Simulation summary

According to DFT-r2SCAN, Sc6ReO12 (R-3) has a cell volume per atom of 11 A^3/atom.
At the r2SCAN+rVV10 level, CoV2S6 (C2/m) (T = 300 K) shows a median free path ℓ of the phonons that carry heat of 66 nm, a median speed of heat-carrying phonons of 3.3 km/s and a thermal-conductivity-weighted median phonon lifetime of 17 ps.
At the r2SCAN+SOC level, hole carriers in orthorhombic LaTaO4 shows a thermopower at room temperature for a doping level of 1e+18 cm⁻³ of 750 μV/K, a thermopower at room temperature for a doping level of 1e+19 cm⁻³ of 551 μV/K, a thermopower at room temperature for a doping level of 1e+20 cm⁻³ of 353 μV/K and a thermopower at room temperature for a doping level of 1e+21 cm⁻³ of 155 μV/K.
At the r2SCAN+rVV10 level, kermesite (Sb2OS2) (P-1) shows a phonon free energy F_ph(50 K) of 40 meV/atom, a phonon free energy F_ph(100 K) of 36 meV/atom, a phonon free energy F_ph(200 K) of 18 meV/atom, a phonon free energy F_ph(298 K) of -9 meV/atom, a phonon free energy F_ph(600 K) of -135 meV/atom and a phonon free energy F_ph(1000 K) of -360 meV/atom.
According to HSE06+SOC, electrons in Na2PtS2 (Cmc21) has a maximum power factor divided by relaxation time at room temperature of 17 ×10¹⁰ W/(m K² s), a maximum power factor divided by relaxation time at 600 K of 47 ×10¹⁰ W/(m K² s) and a maximum power factor divided by relaxation time at 900 K of 82 ×10¹⁰ W/(m K² s).
At the DFT-r2SCAN level, SrMg2N2 (P-3m1) (T = 300 K) shows an upper cut-off frequency enclosing 50% of the integrated spectral thermal conductivity κ(ω) for 100 nm grains of 121 cm-1 and an upper cut-off frequency enclosing 90% of the integrated spectral thermal conductivity κ(ω) for 100 nm grains of 346 cm-1.
At the r2SCAN+rVV10 level, Ca2CdAs2 (Cmc21) (T = 600 K) shows an upper cut-off frequency enclosing 50% of the integrated spectral thermal conductivity κ(ω) for 100 nm grains of 44 cm-1 and an upper cut-off frequency enclosing 90% of the integrated spectral thermal conductivity κ(ω) for 100 nm grains of 137 cm-1.
At the DFT-r2SCAN level, FeSi-type RuSi (T = 300 K) shows a lattice component of thermal conductivity (κ_l) of 16 W/(m K), a κ_lat without phonon-isotope scattering of 17 W/(m K), a lattice thermal conductivity at a crystallite size of 100 nm of 9.1 W/(m K), a phonon thermal diffusivity D_ph of 5.8 mm²/s, a C_V/V of 2.74 MJ/(m³ K) and a specific-heat-weighted anharmonic phonon linewidth in percent of frequency of 0.66.
At the r2SCAN+rVV10 and r2SCAN level, TlCdBr3 (Pnma) shows a Frohlich coupling strength for holes of 6.38 and a mean longitudinal optical phonon energy of 15 meV.
According to DFT-r2SCAN, olivine-type LiScGeO4 has a Ge–O nearest-neighbor distance of 1.73 Å, a Sc–O nearest-neighbor distance of 2.06 Å and a Li–O nearest-neighbor distance of 2.08 Å.
According to r2SCAN+rVV10 and r2SCAN, Se2S (C2) has a centre of the most intense infrared absorption band of 189 cm-1, an intensity of the strongest IR band of 37.4 km/mol, an infrared intensity sum of 94.9 km/mol and an ω_LO,max of 331 cm-1.
At the DFT-r2SCAN level, Pd2PtAg (Cmmm) shows a resistivity at room temperature with current parallel to a of 9.2 micro-ohm cm, an electrical resistivity along the b axis at room temperature of 10 micro-ohm cm and an electrical resistivity along the c axis at room temperature of 7.1 micro-ohm cm.
According to DFT-r2SCAN, HfB12 (Fm-3m) (at 300 K) (remark: metallic, and in good metals electrons carry most of the heat; the lattice part leaves out scattering by electrons, so may be too high) has an electronic thermal conductivity from the Wiedemann–Franz law at room temperature of 25 W/(m K), a lattice component of thermal conductivity (κ_l) of 8.6 W/(m K), a κ_lat without phonon-isotope scattering of 9.3 W/(m K), a lattice thermal conductivity at a crystallite size of 100 nm of 7.3 W/(m K), a phonon thermal diffusivity D_ph of 3.1 mm²/s, a C_V/V of 2.74 MJ/(m³ K) and a specific-heat-weighted anharmonic phonon linewidth in percent of frequency of 3.6.
At the DFT-r2SCAN level, MgIn2F8 (C2/m) shows a mean Mg on-site force constant of 193 N/m, a mean In on-site force constant of 313 N/m and a mean F on-site force constant of 127 N/m.
At the r2SCAN+SOC level, hole carriers in C16H16CdO10S (C2) (remark: The holes are so heavy that they may hop rather than move in bands, which the calculation assumes) shows a thermopower at room temperature for a doping level of 1e+18 cm⁻³ of 722 μV/K, a thermopower at room temperature for a doping level of 1e+19 cm⁻³ of 524 μV/K, a thermopower at room temperature for a doping level of 1e+20 cm⁻³ of 324 μV/K and a thermopower at room temperature for a doping level of 1e+21 cm⁻³ of 110 μV/K.
At the r2SCAN+rVV10 level, Mn2Ga2Se5 (P-3m1) shows an average phonon frequency of the Mn atoms of 136 cm-1, an average phonon frequency of the Ga atoms of 172 cm-1 and an average phonon frequency of the Se atoms of 142 cm-1.
According to r2SCAN+rVV10, Rb2(OH)Br (P21/m) has an average phonon frequency of the Rb atoms of 78 cm-1, an average phonon frequency of the O atoms of 273 cm-1, an average phonon frequency of the H atoms of 1542 cm-1 and an average phonon frequency of the Br atoms of 75 cm-1.
Experimentally, CuSO4 (Pnma) has a highest zone-centre phonon of 1195 cm⁻¹ (powder, Raman). According to r2SCAN+rVV10, CuSO4 (P21/m) (remark: without LO-TO splitting) has a maximum zone-center phonon frequency (no LO-TO splitting) of 1213 cm-1.
At the DFT-HSE06 level, half-Heusler GdPdBi shows a high-frequency relative permittivity of 18.9, a refractive index of 4.35, an optical birefringence of 0.000, a below-gap reflectance of 0.392 and an electronic polarizability α_e of 15.3 Å³ per formula unit.
At the r2SCAN+U level, CeH2CP2O6 (C2/m) (T = 300 K) shows a lattice component of thermal conductivity (κ_l) of 4.3 W/(m K), a κ_lat without phonon-isotope scattering of 4.3 W/(m K), a lattice thermal conductivity at a crystallite size of 100 nm of 3.0 W/(m K), a phonon thermal diffusivity D_ph of 2.2 mm²/s, a C_V/V of 2.01 MJ/(m³ K) and a specific-heat-weighted anharmonic phonon linewidth in percent of frequency of 2.3.
At the r2SCAN+U level, Na2NiV2O4F6·2H2O (P21/c) shows a phonon free energy F_ph(50 K) of 112 meV/atom, a phonon free energy F_ph(100 K) of 110 meV/atom, a phonon free energy F_ph(200 K) of 101 meV/atom, a phonon free energy F_ph(298 K) of 86 meV/atom, a phonon free energy F_ph(600 K) of 4 meV/atom and a phonon free energy F_ph(1000 K) of -154 meV/atom.
According to r2SCAN+SOC, ordered GeTe0.75S0.25 (P2/c) (remark: The undoped crystal's own electrons and holes change the coefficient by 10 μV/K or more up to 10¹⁸ per cm³ at 600 K and up to 10¹⁹ at 900 K, and the second set's often at heavier doping and lower temperature too. Those values hang on the gap, and on giving electrons and holes the same relaxation time. r2SCAN usually makes a gap too narrow. HSE06 gives these bands a gap of 0.65 eV) has an undoped thermopower S at room temperature with relaxation time inversely proportional to the DOS of 535 μV/K, an undoped thermopower S at 600 K with relaxation time inversely proportional to the DOS of 290 μV/K and an undoped thermopower S at 900 K with relaxation time inversely proportional to the DOS of 191 μV/K.
At the DFT-r2SCAN level, Sc2S3 (Fddd) shows a percentage change in lattice constant a for a volume change of 1% of 0.36, a percent change in lattice parameter b per 1% change in volume of 0.35 and a linear strain along c (%) per 1% increase in volume of 0.29.
At the DFT-r2SCAN level, KVP2S7 (C2) shows a mean K on-site force constant of 11 N/m, a mean V on-site force constant of 155 N/m, a mean P on-site force constant of 365 N/m and a mean S on-site force constant of 155 N/m.